Calculated properties

| Formula | Space group | Case | observed | Functional | Remark | Volume per atom [Å^3/atom] |
|---|---|---|---|---|---|---|
| stumpflite (PtSb) | - | - | volume 20.10 Å³/atom (diffraction) | SevenNet-0 (machine-learned potential) | - | 21.3 |
| AlIn$_2$N$_3$ | No. 12 | - | - | rev-vdW-DF2 | - | 17.0 |
| L21 Co$_2$VSi | - | - | - | PET-OMat-S (machine-learned potential) | - | 11.4 |
| CrN | No. 194 | - | CrN (Fm-3m): volume 8.92 Å³/atom (diffraction) | GGA-PBE | - | 8.1 |
| SnGe2N4 | Imma | +0.75% biaxial strain in the (001) plane | - | PET-MAD-S 1.6 (machine-learned potential) | - | 11.1 |
| Na$_3$AlP$_2$ | No. 15 | -3% biaxial strain parallel to (001) | unstrained Na3AlP2 (Ibam): volume 22.63 Å³/atom (diffraction) | GGA-PBEsol | doubtful: it relaxed to a cell whose proportions differ from the given one's by over 8% | 21.3 |
| Nb$_2$AsP | No. 44 | +1% biaxial strain parallel to (100) | - | MACE-MPA-0 (machine-learned potential) | - | 16.7 |
| hexagonal close-packed Ir | - | - | Ir (Fm-3m): volume 14.15 Å³/atom (diffraction) | SevenNet-l3i5 (machine-learned potential) | - | 14.5 |
| Y$_2$Sc$_2$GaN$_5$ | No. 160 | - | - | GGA-PBEsol | - | 12.1 |
| rhodochrosite (MnCO3) | R-3c | - | volume 10.32 Å³/atom (diffraction) | PET-OMat-S (machine-learned potential) | - | 10.8 |
| Au$_2$InSn | No. 123 | - | - | GGA-PBE | - | 22.0 |
| MgZn$_2$O$_3$ | No. 156 | ordering with P3m1 symmetry, 33% of pairs unlike | - | SevenNet-l3i5 (machine-learned potential) | - | 12.4 |
| Ge$_2$SiN$_4$ | No. 9 | -0.75% biaxial strain parallel to (001) | - | PET-OMAD-S (machine-learned potential) | - | 10.6 |
| Ni2Ge | P63/mmc | - | - | PET-MAD-S 1.6 (machine-learned potential) | - | 11.5 |
| wurtzite CdS | No. 186 | - | volume 25.12 Å³/atom (diffraction) | GGA-PBEsol | - | 25.1 |
| Mg3S2Se | P3m1 | - | - | PW91 | - | 24.8 |
| ZnIn2SnO6 | P-6m2 | at 15 GPa | - | r²SCAN | - | 11.8 |
| B1 KF | - | under 12 GPa | KF (Fm-3m) at ambient pressure: volume 19.11 Å³/atom (diffraction) | optB88-vdW | - | 15.4 |
| ReMoO$_6$ | No. 74 | under 4.5 GPa | - | GGA-PBEsol | - | 13.2 |
| LiVAsO5 | Pnma | +1.5% uniaxial strain along [100] | unstrained LiVAsO5 (Pnma): volume 11.39 Å³/atom (diffraction) | GGA-PBE | - | 12.0 |
| TaNb$_2$MoCo$_8$ | No. 160 | +1% biaxial strain parallel to (0001) | - | MACE-MPA-0 (machine-learned potential) | - | 12.8 |
| MgZnO$_2$ | No. 187 | +1.6% strain applied along the [0001] axis | - | PET-OMAD-S (machine-learned potential) | - | 11.3 |
| RuPtPdNi | No. 47 | - | - | GGA-PBEsol | - | 13.4 |
| Mo$_3$W$_5$N$_8$ | No. 12 | -2.4% strain applied along the [001] axis | - | GGA-PBE | - | 10.1 |
| Ga$_4$PAsSb$_2$ | No. 8 | - | - | optB88-vdW | - | 26.3 |
| rocksalt HfN | No. 225 | - | volume 11.53 Å³/atom (diffraction) | GGA-PBE | - | 11.7 |
| LiNbCl$_3$ | No. 194 | - | - | r²SCAN | - | 28.2 |
| CuAlTe2 | P3m1 | +1% biaxial strain in the (0001) plane | - | PET-MAD-S 1.6+D3(BJ) (machine-learned potential) | - | 27.5 |
| Mo$_4$GaTe$_8$ | No. 216 | +1% biaxial strain parallel to (001) | - | GGA-PBE | - | 25.8 |
| rhombohedral graphite (C) | - | initial space group C2/m | volume 8.74 Å³/atom (diffraction) | rev-vdW-DF2 | - | 8.7 |
| W$_2$CoCu | No. 123 | - | - | GGA-PBEsol | - | 13.2 |
| Nb$_2$CN | No. 123 | - | - | GGA-PBE | - | 11.1 |